Simulation summary

PdO2F5 in P1, +1.2% [001] uniaxial strain
functional: r2SCAN+D3(BJ)
cell volume per atom: 12 Å^3/atom

cubic titanium trialuminide, +0.75% biaxial strain parallel to (001)
functional: WC
cell volume per atom: 16 Å^3/atom

Na3Sc3Ga2N6 in P-6, +0.8% biaxial strain parallel to (0001)
functional: DFT-PBEsol
cell volume per atom: 13 Å^3/atom

Co2AlSi2 in P-3m1
functional: MACE-MPA-0 (machine-learned potential)
cell volume per atom: 12 Å^3/atom

Fe4Co5 in I4/mmm
functional: DFT-r2SCAN
cell volume per atom: 11 Å^3/atom

Pb5Se6 in C2/m
functional: DFT-PBEsol
cell volume per atom: 29 Å^3/atom

AgCu5 in P-62m
functional: BLYP
cell volume per atom: 13 Å^3/atom

rock-salt cadmium(II) sulfide
functional: SevenNet-l3i5 (machine-learned potential)
cell volume per atom: 21 Å^3/atom
experiment: CdS (F-43m): volume 24.81 Å³/atom (diffraction)

NbMn2Te6 in C2/m, -1.6% biaxial strain parallel to (010)
functional: rVV10
cell volume per atom: 26 Å^3/atom

CaHg3STe3 in Amm2
functional: PET-OMat-S (machine-learned potential)
cell volume per atom: 36 Å^3/atom

orthorhombic perovskite potassium metaniobate, 7.5 GPa
functional: vdW-DF2
cell volume per atom: 13 Å^3/atom
experiment: KNbO3 (Amm2) at ambient pressure: volume 12.94 Å³/atom (diffraction)

Ge3SbO4F3 in P1
functional: SevenNet-l3i5+D3(BJ) (machine-learned potential)
cell volume per atom: 16 Å^3/atom

Ag8Al in I4/mmm
functional: GFN1-xTB (tight binding)
cell volume per atom: 19 Å^3/atom

Ca2FeIr4Ge3 in P-4m2
functional: DFT-PBEsol
cell volume per atom: 17 Å^3/atom

Nb4InGaC2 in P-6m2, -1.6% biaxial strain parallel to (0001)
functional: PET-MAD-S 1.6 (machine-learned potential)
cell volume per atom: 15 Å^3/atom

KTlCdSnTe4 in I222
functional: DFT-r2SCAN
cell volume per atom: 34 Å^3/atom